DFT results

At the r²SCAN+SOC level, intermetallic MoIr5Al4 (P4/mmm, no. 123) (remark: doubtful) shows a density of states within about 0.4 eV of the Fermi energy of 0.265 states/eV per atom.
According to r2SCAN meta-GGA, a neutral Al-on-Ti antisite (site 1 of 2) in Ti2AlC (R3m) (64-atom cell) has a mean outward displacement of first-shell atoms from the defect site of 0.018 Å and a maximum host-atom displacement of 0.030 Å.
According to HSE06+D3(BJ), a sheet of TiSbSe4 (C2/m) (2 layers) has a work function Φ of 5.65 eV.
At the rev-vdW-DF2 level, Hf3ZrSe5Te3 (Cm) shows a bulk modulus B0 of 30 GPa.
According to r2SCAN meta-GGA, a slab cut parallel to the (100) plane of MgMnGe (magnesium manganese germanide) (thickness ≈ 8 Å, In substituted for the outermost Mg) has a work function Φ of 4.59 eV.
According to HSE06 hybrid DFT, a slab cut parallel to the (110) plane of intermetallic Ni3InAl2 (roughly 8 angstroms thick, using the ordered phase's crystallographic axes, outermost aluminum atoms replaced by magnesium) has a work function Φ of 4.15 eV.
According to r2SCAN meta-GGA, the (100) surface of Ni3Cu2Al5 (Cmmm) (4.1 Å film) has a density of states within about 0.2 eV of the Fermi energy of 0.396 states/eV per atom.
At the DFT (PBEsol) level, intermetallic W6Co3NiAl6 (P-6, no. 174) shows a volume per atom of 14.2 Å³ per atom.
According to WC, Mg3SnSTe3 (Cm, no. 8) (remark: doubtful: the gap is so narrow that the bands may be inverted) has a harmonic mean of the directional hole effective masses of 0.356 m₀.
At the r2SCAN meta-GGA level, a neutral Pt vacancy (next to 12 Pt) in Pt7Sb (Fm-3m) (32-atom cell) shows a density of states within about 0.4 eV of the Fermi energy of 0.935 states/eV per atom.
In the lab, Mg0.5Zn0.5O (alloy, P63mc) shows a band gap of 4.5 eV (film). At the HSE06 hybrid DFT level, the (1 0 0) face of ordered Mg0.5Zn0.5O (Pmmn, no. 59) (9.0 Å slab) shows a calculated minimum direct energy gap of 2.418 eV.
According to HSE06 hybrid DFT, Ag substituting for Ir in IrN2 (P21/c) (1 in 16) (remark: doubtful: it includes the strain energy of another functional's geometry) has a substitutional energy of 4.29 eV.
Experiment gives MnZn (Pm-3m) a = 3.07 Å (diffraction). According to DFT (PBEsol), intermetallic MnZn (Pm-3m, no. 221) has a lattice parameter a of 2.942 Å, a calculated density of 7.849 g/cm^3, an average nearest-neighbour interatomic distance of 2.548 Å and a mean Zn–neighbor distance (8 nearest neighbors) of 2.548 Å.
According to r²SCAN+D3(BJ)-ATM, the (0 0 1) face of KCuS (potassium copper sulfide) (Pnma, no. 62) (9.3 Å slab) has a CBM depth below vacuum of 2.13 eV.
According to DFT (PBEsol), intermetallic La2Ni3Pd4 (Fmmm, no. 69) has a heat of formation of -0.50 eV per atom.
According to DFT (PBEsol), Fe substituting for Ga in chalcopyrite AgGaS2 (I-42d) (1 in 8) has a net μ_spin per cell of 5 μ_B and a max. atomic spin moment ms of 3.366 μ_B.